Calculated properties

Formula	Symmetry	System	Theory	Remark	Result	observed
H6 La1 Rh1	R$\bar{3}$m	-	DFT (LDA)	-	theoretical band gap 1.68 eV	-
Hf1 P4 Sr2 Zr1	P2/m	-	MACE-MPA-0 (machine-learned potential)	-	lowest optical phonon at the zone centre (negative if imaginary) 84.98 cm⁻¹	-
Zr4PdAg3	P4/mmm	-	DFT-PBEsol	-	density of states within about 0.2 eV of the Fermi level 0.964 states/eV per atom	-
Cd1 Li1 Na1 O4 Ti1	I$\bar{4}$	(001) biaxial strain, ε = -3%	r2SCAN+D3(BJ)	-	mean electronic relative permittivity 3.377; long-wavelength refractive index (mean over directions) 1.838; birefringence (extraordinary less ordinary index) 0.088	-
Cu1 Ga1 In1 Na1 Te4	I$\bar{4}$	-	HISS+SOC	-	theoretical smallest direct gap 1.498 eV; hole mass (harmonic mean over directions) 0.252 m_e	-
Pt3 S3 Se1 Te2	P3m1	(0001) biaxial strain, ε = +1.2%	r2SCAN+D3(BJ)	-	volume 20.5 Å³/atom	-
NiIn4	Pm-3m	-	DFT-PBEsol	-	volume 23.8 Å³/atom	-
Ag1 Ga1 O8 Se2	C2/m	(001) biaxial strain, ε = -2%	DFT-PBEsol	doubtful	static dielectric constant 10.2	-
BaSrGe4P4	P2/m	-	DFT (LDA)	-	formation energy -0.45 eV/atom	-
Cr2 In1	I4/mmm	-	GAM	-	formation energy 0.40 eV/atom	-
Hf1 N1 Sc2	Immm	-	DFT-HSE06	without LO-TO splitting	highest zone-center phonon frequency 510 cm-1	-
Co1 In2	I4/mcm	-	DFT-HSE06	doubtful	volume 19.0 Å³/atom	Co1 In2 (Fddd): volume = 18.46 Å³/atom (diffraction)